First-principles data

MgV$_{2}$O$_{6}$ (C2/m) by PBEsol (remark: without LO-TO splitting) -> maximum zone-center phonon frequency (no LO-TO splitting) 1009 cm⁻¹; vs lab value: highest zone-centre phonon = 922 cm⁻¹ (monoclinic brannerite-type, powder, 300 K, Raman)